DFT results

* monoclinic ordered In0.2Ga0.2Al0.6Sb (Cm), (001) biaxial strain, ε = -0.8%: r2SCAN+rVV10 hole mass (harmonic mean over directions) 0.159 m_e
* orthorhombic CoNi5Ge3 (Amm2): PBEsol density 9.177 g/cm³, mean distance to the nearest neighbour 2.370 Å, lattice constant a 2.775 Å, lattice constant b 11.35 Å, lattice constant c 6.554 Å, mean distance from the Co site to its 11 nearest neighbours 2.556 Å
* tetragonal CdCuAs (I41md): PBEsol formation energy 0.13 eV/atom
* tetragonal ordered Ba0.5Ca0.5SnO3 (P4/mmm): rigid-ion Morse (force field) lowest optical phonon at the zone centre (negative if imaginary) -42.29 cm⁻¹
* orthorhombic Co3P2O8 (Cmce): PBEsol density of states within about 0.4 eV of the Fermi level 0.500 states/eV per atom, spin polarisation near the Fermi level -97.36 %, largest spin moment on one atom 2.591 μB; vs experiment: Co3P2O8 (P21/c): ordered moment 3.49 μB (single crystal, for Co, 4.2 K, single-crystal neutron diffraction)
* hexagonal YLuCu2Si2 (P-6m2): PET-OMat-S (machine-learned potential) volume 18.0 Å³/atom
* tetragonal LiAgAlInS4 (I-4), applied [001]–[100] shear of +2.25%: AM05 (remark: doubtful) hole mass (harmonic mean over directions) 1.558 m_e
* Pt (Fm-3m): EAM (force field) volume 15.1 Å³/atom; vs experiment: volume 15.09 Å³/atom (diffraction)